Computed values

La5Ge3 in P63/mcm; r2SCAN0; spin contribution to the La magnetic moment: 0.15 μ_B
tetragonal PbTiO3 in P4mm; rVV10; formation enthalpy: -2.5 eV/atom; vs experiment: formation enthalpy = -1191 kJ/mol (single crystal, 298 K, Knudsen effusion mass spectrometry with DSC heat capacities)
monoclinic FePS₃ (iron phosphorus trisulfide) in C2/m; revPBE+D3 (remark: D3 may have made this false); computed bandgap energy: 0.3 eV
orthorhombic CsCeCdSe₃ in Cmcm; PBE+D3; cell volume per atom: 33 Å³/atom; vs experiment: volume = 32.91 Å³/atom (153 K, diffraction)
orthorhombic CaCl2 in Pnnm; r2SCAN+D4; formation enthalpy: -2.8 eV/atom; vs experiment: formation enthalpy = -795 kJ/mol (hydrophilite, 298 K)
inverse spinel copper ferrite in Imma; r2SCAN+U, with PBEsol+U's ε∞; static εr: 17; vs experiment: CuFe2O4 (phase not stated): static permittivity = 11.1 (at 172.5 MHz, tan delta 0.212)
orthorhombic BaCoF₄ in Cmc2₁; revPBE; cell volume per atom: 16 Å³/atom; vs experiment: volume = 15.02 Å³/atom (diffraction)
triclinic LiAl(PO₄)(OH) in P1̄; HSE06; formation enthalpy: -2.5 eV/atom